Simulation summary

compound  symmetry  theory  remark  result  experiment
akimotoite (MgSiO3)  R-3, no. 148  LDA  -  G_Hill 133.7 GPa; Young's modulus (Voigt–Reuss–Hill average) 332.2 GPa; single-crystal elastic constant C11 461.8 GPa; single-crystal elastic constant C12 155.3 GPa; single-crystal elastic constant C13 88.28 GPa  shear modulus 132 GPa (akimotoite), C11 457 GPa (single crystal, Brillouin spectroscopy at room conditions), C12 168 GPa (ilmenite structure, 298 K), C13 70 GPa (ilmenite, single crystal); MgSiO3 (phase not stated): Young's modulus 90 GPa (ceramic)
Ti3WAl8  Amm2  SevenNet-0 (machine-learned potential)  -  G_Hill 14.52 GPa; Young's modulus (Voigt–Reuss–Hill average) 41.65 GPa; polycrystalline Poisson's ratio ν (Hill average) 0.434; longitudinal acoustic velocity (polycrystalline average) 5.112 km s⁻¹; polycrystalline shear wave velocity 1.745 km s⁻¹; θD from elastic constants 235.6 K  -
ScInN2  P4/mmm, no. 123  PBE  -  G_Hill 111.5 GPa; Young's modulus (Voigt–Reuss–Hill average) 276.5 GPa; single-crystal elastic constant C11 354.2 GPa; single-crystal elastic constant C12 66.92 GPa; single-crystal elastic constant C13 120.1 GPa  -
wurtzite SiGe  -  GFN1-xTB (tight binding)  -  G_Hill 38.12 GPa; Young's modulus (Voigt–Reuss–Hill average) 97.91 GPa; single-crystal elastic constant C11 133.2 GPa; single-crystal elastic constant C12 52.18 GPa; single-crystal elastic constant C13 39.79 GPa; single-crystal elastic constant C33 150.7 GPa  -
Mn2SeTe  P-6m2, no. 187  PET-OMat-S (machine-learned potential)  -  G_Hill 20.93 GPa; Young's modulus (Voigt–Reuss–Hill average) 51.20 GPa; single-crystal elastic constant C11 58.04 GPa; single-crystal elastic constant C12 16.22 GPa; single-crystal elastic constant C13 17.42 GPa; single-crystal elastic constant C33 59.14 GPa  -
Mg2WB6  P6/mmm, no. 191  PET-OMat-S (machine-learned potential)  -  G_Hill 142.8 GPa; Young's modulus (Voigt–Reuss–Hill average) 343.7 GPa; single-crystal elastic constant C11 533.9 GPa; single-crystal elastic constant C12 79.34 GPa; single-crystal elastic constant C13 64.59 GPa; single-crystal elastic constant C33 310.0 GPa  -
SrPbNb2O6  P4/mmm, no. 123  MACE-MPA-0 (machine-learned potential)  -  G_Hill 57.11 GPa; Young's modulus (Voigt–Reuss–Hill average) 154.3 GPa; single-crystal elastic constant C11 306.1 GPa; single-crystal elastic constant C12 109.0 GPa; single-crystal elastic constant C13 110.4 GPa; single-crystal elastic constant C33 280.5 GPa  -
Mg3ZnO4  Pm-3m, no. 221  PBEsol  -  G_Hill 111.5 GPa; Young's modulus (Voigt–Reuss–Hill average) 273.8 GPa; single-crystal elastic constant C11 288.1 GPa; single-crystal elastic constant C12 107.4 GPa; single-crystal elastic constant C44 128.3 GPa  -
NbSiC2  P63mc, no. 186  PET-OMat-S (machine-learned potential)  -  G_Hill 82.73 GPa; Young's modulus (Voigt–Reuss–Hill average) 216.1 GPa; single-crystal elastic constant C11 323.5 GPa; single-crystal elastic constant C12 113.0 GPa; single-crystal elastic constant C13 109.2 GPa; single-crystal elastic constant C33 361.9 GPa  -
CoNiCu  Imm2, no. 44  EAM (force field)  -  G_Hill 71.30 GPa; Young's modulus (Voigt–Reuss–Hill average) 186.5 GPa; polycrystalline Poisson's ratio ν (Hill average) 0.308; longitudinal acoustic velocity (polycrystalline average) 5.373 km s⁻¹; polycrystalline shear wave velocity 2.829 km s⁻¹; θD from elastic constants 420.2 K  -
Ba2AlTaO6  P4/mmm, no. 123  LDA  -  G_Hill 122.0 GPa; Young's modulus (Voigt–Reuss–Hill average) 300.0 GPa; single-crystal elastic constant C11 366.6 GPa; single-crystal elastic constant C12 112.5 GPa; single-crystal elastic constant C13 114.6 GPa  -
MgGaB2C2  Pmm2, no. 25  PET-OMat-S (machine-learned potential)  -  G_Hill 57.15 GPa; Young's modulus (Voigt–Reuss–Hill average) 146.0 GPa; polycrystalline Poisson's ratio ν (Hill average) 0.277; longitudinal acoustic velocity (polycrystalline average) 7.221 km s⁻¹; polycrystalline shear wave velocity 4.008 km s⁻¹; θD from elastic constants 600.1 K  -
LiAgIn2Se4  I-4, no. 82  PET-OMAD-S (machine-learned potential)  -  G_Hill 14.29 GPa; Young's modulus (Voigt–Reuss–Hill average) 38.33 GPa; single-crystal elastic constant C11 51.45 GPa; single-crystal elastic constant C12 33.60 GPa; single-crystal elastic constant C13 34.80 GPa; single-crystal elastic constant C33 52.71 GPa  -
Ba2MnFeO6  P4/mmm, no. 123  PET-OMat-S (machine-learned potential)  -  G_Hill 74.48 GPa; Young's modulus (Voigt–Reuss–Hill average) 183.6 GPa; single-crystal elastic constant C11 227.8 GPa; single-crystal elastic constant C12 50.76 GPa; single-crystal elastic constant C13 70.95 GPa; single-crystal elastic constant C33 189.3 GPa  -
Al2Co  P4/mmm, no. 123  EAM (force field)  doubtful: the cell's symmetry or starting geometry may have kept it from a lower structure  G_Hill 30.64 GPa; Young's modulus (Voigt–Reuss–Hill average) 83.15 GPa; maximum phonon frequency at Γ (simulation cell) 366.6 cm^-1  -
fcc Pd  -  GFN1-xTB (tight binding)  -  G_Hill 8.46 GPa; Young's modulus (Voigt–Reuss–Hill average) 24.92 GPa; single-crystal elastic constant C11 151.0 GPa; single-crystal elastic constant C12 148.4 GPa; single-crystal elastic constant C44 22.53 GPa  shear modulus 44 GPa (fcc), Young's modulus 117 GPa (cold worked), C11 234 GPa, C12 176 GPa (cubic, single crystal), C44 72 GPa (fcc, 300 K)